Q: What does r2SCAN+rVV10 give for the (11-1) surface of Cs2Cd3S6 (C2/c)?
A: The surface energy is 0.38 J m⁻².

Q: What does r2SCAN+rVV10 give for Ga2TiS4 (P-3m1)?
A: The computed bandgap energy is 0.00 eV.

Q: What does DFT (r2SCAN) give for NaCdP (P4/nmm)?
A: The B0 is 42 GPa.

Task: estimate the DFT (r2SCAN) result for WFe3Co8Ga4 (P4/mmm).
Answer: ρ 9.63 g cm⁻³, energy above the convex hull of competing phases 66 meV/atom, cohesive energy (E_coh) 4.59 eV atom⁻¹ and electronic density of states at the Fermi level N(EF) 0.35 per eV per atom

Task: estimate the r2SCAN+rVV10 result for NbNiAs2 (Pnma) (non-spin-polarized).
Answer: ρ 7.97 g cm⁻³, cohesive energy (E_coh) 4.85 eV atom⁻¹ and electronic density of states at the Fermi level N(EF) 0.565 per eV per atom

Task: estimate the DFT (r2SCAN) result for LuScVFe3 (P63mc).
Answer: lowest Γ-point optical vibrational wavenumber 76 cm-1 and highest Γ-point phonon frequency without LO–TO splitting 266 cm-1

Q: What does r2SCAN+rVV10 give for CuAlTe2 (I-42d)?
A: The average volume per atom is 27.0 Å³ per atom.

Task: estimate the DFT (r2SCAN) result for LiPaUO6 (P321).
Answer: ε∞ (r2SCAN) 5.30

Q: What does r2SCAN+rVV10 give for ZnCr2ZrSe6 (P-3m1)?
A: The average volume per atom is 21.5 Å³ per atom.

Q: What does DFT (r2SCAN) give for La2MoO6 (R-3)?
A: The average volume per atom is 14.2 Å³ per atom.
In the lab, La2MoO6 (I-42m) shows a volume of 14.85 Å³/atom (diffraction).

Task: estimate the PBEsol+DMFT at 600 K with a fixed double counting, paramagnetic result for K3Sr5Nb4V4O24 (C2) (double counting: fixed, bands: pbesol, kelvin: 600).
Answer: Eg (DMFT, paramagnetic) 0.0 eV, mass renormalisation factor within DMFT 3.60, DMFT Sommerfeld coefficient Cel/T per formula unit 195.4 mJ/(mol K²), largest screened local moment along one axis from paramagnetic DMFT 1.10 μB and largest DMFT instantaneous on-site magnetic moment (z component) 1.74 μB

Q: What does r2SCAN+rVV10 give for Ga2SiTe5 (Pmmn)?
A: The computed direct gap Eg^dir is 0.18 eV.